PET-OMAD-S (machine-learned potential) gives B2Sc3N4P (space group I-4m2) a formation enthalpy of -1.0 eV atom⁻¹. GGA-PBEsol predicts that ScTi2CrO6 (space group R3) (remark: doubtful) has a magnetic moment per atom of 0.1 Bohr magnetons per atom. GGA-PBEsol predicts that Al3Cu6NbTi2 (space group P4/mmm, no. 123) (ε_biax = -1% in the (001) plane) has an electronic density of states near the Fermi level (within about 0.4 eV) of 0.620 states/eV per atom, an electron spin polarization in an energy window around E_F of 0.24 %, a maximum site-projected spin moment of 0.401 Bohr magnetons, a strain energy of 1.340 meV/atom and an average in-plane stress (tensile positive) of -1.553 GPa. SG4 gives Ni7PtSn8 (space group P-3m1, no. 164) an electronic density of states near the Fermi level (within about 0.4 eV) of 0.458 states/eV per atom. BLYP predicts that HfCoSi (space group Pnma) has an electronic density of states near the Fermi level (within about 0.4 eV) of 0.680 states/eV per atom. GGA-PBEsol gives CaHHgP (space group R-3m, no. 166) a calculated bandgap of 0.5 eV. SevenNet-0+D3(BJ) (machine-learned potential) gives AsBiIn2 (space group P-4m2, no. 115) a cell volume per atom of 33 Å3/atom. r²SCAN predicts that InO (space group Immm, no. 71) has an electron band mass of 0.15 m_0. PBEsol+DMFT gives MnTe4Ti (space group C2/m, no. 12) (external pressure of 4 GPa) a long-time d-shell moment in the paramagnet (maximum over sites) of 3.230 Bohr magnetons and a highest instantaneous on-site magnetic moment of the d electrons of 3.442 Bohr magnetons. rVV10 predicts that C14H8S6 (space group P21/c, no. 14) (external pressure of 3 GPa) has a hole effective mass m_h* harmonically averaged over directions of 1.837 m_0. HSE gives NiCo6Ge (space group P-6m2) (+1.5% biaxial strain in the (0001) plane, other dimensions held) an electronic density of states near the Fermi level (within about 0.2 eV) of 0.204 states/eV per atom, an electron spin polarization in an energy window around E_F of -20.40 % and a maximum site-projected spin moment of 2.042 Bohr magnetons. r²SCAN predicts that Ag3Co3W2 (space group Amm2, no. 38) ([100], [001] shear strain component = +0.75%) has an average nearest-neighbor distance ⟨d_NN⟩ of 2.463 Å, a minimum first-shell distance around Ag of 2.614 Å and a longest Ag–neighbour distance in the first coordination sphere of 2.967 Å. rev-vdW-DF2 gives ordered TiBr1.5Cl0.5I (space group Pm, no. 6) ([001], [010] shear strain component = +3%) an electronic density of states near the Fermi level (within about 0.2 eV) of 0.756 states/eV per atom, a strain energy of 0.555 meV/atom and a τ of 0.203 GPa. r²SCAN gives ordered Sr2Zn0.5Cd0.5Sn2OS6 (space group P-4, no. 81) a c33 of 79.79 GPa, a c44 of 16.67 GPa, a Poisson's ratio (Voigt–Reuss–Hill average) of 0.300, a longitudinal sound velocity v_l (polycrystalline) of 4.262 km s⁻¹, a S-wave velocity of the polycrystalline material of 2.277 km s⁻¹ and a Θ_D (elastic) of 257.1 K. optB88-vdW predicts that AsAuIn2S2 (space group I-4m2, no. 119) has a formation enthalpy of -0.3 eV atom⁻¹. r²SCAN gives Ba2FeNZn (space group P4/mmm, no. 123) (remark: not the ground state; doubtful) a cell volume per atom of 24 Å3/atom. r²SCAN+D3(BJ) predicts that Nb2SSiTe (space group P3m1, no. 156) has a cell volume per atom of 21 Å3/atom. HSE predicts that Ga5BP4Sb2 (space group P3m1) has a calculated bandgap of 0.0 eV. r²SCAN-L gives Co4Ti5W (space group P4/mmm, no. 123) (external pressure of 5 GPa) an electronic density of states near the Fermi level (within about 0.2 eV) of 1.018 states/eV per atom. PET-MAD-S 1.6 (machine-learned potential) gives Ga2PtSiSr (space group I4mm, no. 107) a cell volume per atom of 20 Å3/atom. GAM gives Cs3PbSb3 (space group Cm, no. 8) an electronic density of states near the Fermi level (within about 0.2 eV) of 0.124 states/eV per atom. PET-MAD-S 1.6 (machine-learned potential) gives C2PtV5 (space group Immm, no. 71) a lowest zone-center optical phonon frequency (negative if imaginary) of 107.3 1/cm. GGA-PBEsol predicts that AlCu2Ni2Ti3 (space group Pmm2, no. 25) has a density of 6.491 g cm⁻³, an average nearest-neighbor distance ⟨d_NN⟩ of 2.465 Å, an a-axis lattice constant of 4.249 Å, a lattice parameter b of 4.277 Å, a unit cell dimension c of 5.842 Å and an average of the 14 shortest interatomic distances from the Ni site of 2.720 Å. DD-RSH-CAM gives AuBr2ClK2Rb2 (space group P2/m, no. 10) a calculated minimum direct energy gap of 4.994 eV. r²SCAN predicts that BaCo2Si (space group Pmmn, no. 59) has a cell volume per atom of 21 Å3/atom. HSE gives AgHF2 (space group P63/mmc) (+0.8% biaxial strain in the (0001) plane) an out-of-plane strain normal to (0001) of -0.943 %. GGA-PBEsol predicts that B4CrW3 (space group Imm2, no. 44) (+1.5% axial strain in the [100] direction) has an electronic density of states near the Fermi level (within about 0.2 eV) of 0.458 states/eV per atom, a strain energy of 2.916 meV/atom and a uniaxial stress (+ tensile, − compressive) of 6.359 GPa. SevenNet-l3i5 (machine-learned potential) predicts that chalcopyrite AgAlSe2 (ε_biax = +0.5% in the (001) plane) has a strain energy of 0.185 meV/atom and an average in-plane stress (tensile positive) of 0.234 GPa. HSE predicts that CaNaNbO6Pb (space group F-43m, no. 216) (in the unit cell of NaSrPbNbO6) has a calculated bandgap of 3.5 eV. GGA-PBEsol predicts that AgAlCdTe3 (space group Cm, no. 8) (under biaxial strain of +1.6% in the (001) plane, other dimensions fixed) has an electron band mass of 0.07 m_0. EAM (force field) predicts that hcp Mg (space group P63/mmc) (+3% biaxial strain in the (0001) plane) has a cell volume per atom of 24 Å3/atom. When unstrained Mg (P63/mmc) is measured, the volume is 23.79 Å³/atom (diffraction). r²SCAN+rVV10 gives La2SbSe (space group Fd-3m, no. 227) an electronic density of states near the Fermi level (within about 0.4 eV) of 0.441 states/eV per atom.